We ran SevenNet-0 (machine-learned potential) on BaSr3O4 (Pm-3m) (-1% biaxial strain in the (001) plane) and found that its volume is 18.7 Å³/atom. We ran r2SCAN on tetragonal Ta4NbMo7 (I4/mmm) and found that its volume is 16.5 Å³/atom. When rhombohedral ordered Hg0.2Zn0.8S0.2Te0.8 (R3m) (uniaxial strain ∥ [1-100]: -0.5%) is calculated with PBEsol, the volume is 27.3 Å³/atom. When rhombohedral ordered Cd0.2Zn0.8S0.6Te0.4 (R3m) (biaxial ε_∥ = +0.75%, (11-20) plane) is calculated with Stillinger-Weber (force field), the volume is 24.4 Å³/atom. When trigonal BaIn2H2 (P-3m1) is calculated with PBEsol, the volume is 20.1 Å³/atom. We ran PET-MAD-S 1.6 (machine-learned potential) on MgHg3S4 (P-4m2) and found that its volume is 25.2 Å³/atom. We ran HSE06 on Cu2HgGeS2Te2 (Fmm2) (+1.6% biaxial strain in the (010) plane) and found that its volume is 25.0 Å³/atom. We ran optPBE-vdW on orthorhombic ordered Cd0.5Mg0.5S0.75Se0.25 (Pmm2) (at a pressure of 1 GPa) and found that its volume is 25.1 Å³/atom. We ran PBEsol+D3(BJ) on cubic tin tetrafluoride (I-43m) (at a pressure of 6 GPa) and found that its volume is 11.4 Å³/atom. Experiment gives SnF4 (I4/mmm) at ambient pressure a volume of 13.01 Å³/atom (diffraction). We ran SevenNet-l3i5 (machine-learned potential) on hexagonal LuAgO2 (P6_3/mmc) and found that its volume is 15.8 Å³/atom. When cubic In3PtSn8 (Pm-3m) is calculated with PBEsol, the volume is 27.8 Å³/atom. When tetragonal SrCa2NAs (P4/mmm) is calculated with LDA, the volume is 21.8 Å³/atom.